Computed values

Task: estimate the r2SCAN+D3(BJ) result for In3Ga5Se5S3 (P3m1, trigonal) ((0001)-plane biaxial strain: +1.5%, cell clamped out of plane).
Answer: calculated band-gap energy 1.0 eV

Q: What does HSE give for Sc2In2AlN5 (R3m, rhombohedral) (same cell size and shape as Sc2Ga2AlN5)?
A: The calculated minimum direct energy gap is 3.840 eV.

Task: estimate the AM05 result for Nb2Sn (Cmmm, orthorhombic) (same cell size and shape as Hf2Sn).
Answer: average DOS within approximately ±0.2 eV of the Fermi level 0.721 states/eV per atom

Task: estimate the r²SCAN result for SrAu2CuGe (Imm2, orthorhombic).
Answer: ΔH_f -0.4 eV atom⁻¹

Task: estimate the rev-vdW-DF2 result for HfZr2Se3Te3 (P3m1, trigonal) (at a pressure of 1.5 GPa).
Answer: average DOS within approximately ±0.2 eV of the Fermi level 0.264 states/eV per atom

Q: What does GGA-PBEsol give for magnesium sulphide (MgS) (R3m, rhombohedral)?
A: The calculated band-gap energy is 3.3 eV.

Q: What does GGA-PBEsol give for Ca2In2O5 (I-42m, tetragonal)?
A: The V/N is 15 Å3/atom.

Q: What does r²SCAN give for Mg3ZnTe4 (R-3m, rhombohedral)?
A: The crystal density is 5.247 g/cm^3, the average nearest-neighbor distance is 2.937 angstrom, the a-axis lattice constant is 4.168 angstrom, the c-axis length is 40.94 angstrom and the avg. NN distance at the Te site (6 neighbors) is 2.950 angstrom.

Task: estimate the HISS+SOC result for InGa2B2As5 (R3m) (at 3 GPa).
Answer: calculated band-gap energy 0.5 eV

Q: What does r2SCAN+D3(BJ) give for Rb2PdS2 (Immm, orthorhombic) (same cell size and shape as K2PdS2)?
A: The total (electronic + ionic) dielectric constant is 7.

Q: What does revTPSS give for TiCuAl2 (R3m, rhombohedral)?
A: The V/N is 15 Å3/atom.

Q: What does r2SCAN+rVV10 give for NiZn3 (I4/mmm) (on the lattice of NiAu3)?
A: The calculated band-gap energy is 0.0 eV.

Task: estimate the AM05 result for TiAu2 (I4/mmm, tetragonal) ((100)-plane biaxial strain: +2.4%).
Answer: net magnetic moment μ 0.1 μ_B/atom

Task: estimate the r²SCAN result for FeB-type titanium monosilicide (remark: without LO-TO splitting).
Answer: highest-frequency Γ mode without LO–TO splitting 465 cm^-1

Q: What does GGA-PBEsol give for K2BrCl (P-6m2, hexagonal)?
A: The total (electronic + ionic) dielectric constant is 4.

Task: estimate the HSE result for B4P2NSb (P-4m2, tetragonal) (remark: doubtful).
Answer: calculated minimum direct energy gap 0.309 eV

Task: estimate the MACE-MPA-0 (machine-learned potential) result for Cs2KNaOI2 (Immm, orthorhombic).
Answer: V/N 38 Å3/atom

Q: What does HSE give for gallium(III) phosphide (GaP) (P42/mnm, tetragonal)?
A: The calculated band-gap energy is 1.9 eV.
Experiment gives GaP (zincblende, F-43m) a band gap of 2.27 eV (300 K).

Task: estimate the GGA-PBEsol result for CaLaRhCu (Amm2, orthorhombic).
Answer: average DOS within approximately ±0.2 eV of the Fermi level 0.628 states/eV per atom and Fermi-surface average of v_F 3.914 10⁵ m/s

Task: estimate the PET-MAD-S 1.6 (machine-learned potential) result for MgHfN2 (I41/amd).
Answer: total-energy difference E − E_R-3m -15.15 meV atom⁻¹

Q: What does HSE give for HgSe (P3221) (remark: without LO-TO splitting)?
A: The highest-frequency Γ mode without LO–TO splitting is 238 cm^-1.
Experiment gives HgSe (F-43m) a highest zone-centre phonon of 133 cm⁻¹ (90 K, Raman scattering).

Q: What does PET-OMAD-S (machine-learned potential) give for Li2BaP2 (I4/mmm, tetragonal)?
A: The ΔH_f is -0.9 eV atom⁻¹.

Task: estimate the GGA-PBEsol result for MgZn3Se2Te2 (Amm2, orthorhombic) (remark: without LO-TO splitting).
Answer: highest-frequency Γ mode without LO–TO splitting 289 cm^-1

Task: estimate the r²SCAN result for InAl2NAs2 (P3m1, trigonal) ((0001)-plane biaxial strain: -3%).
Answer: calculated band-gap energy 0.0 eV